DFT results

Calculations on NaTiS2 [R-3m] with PBEsol yield a volume per atom of 17.5 A^3/atom. In experiments on it, the volume is 17.87 Å³/atom (diffraction).
Calculations on NbTaMo [I4mm] with PBE yield a volume per atom of 17.3 A^3/atom.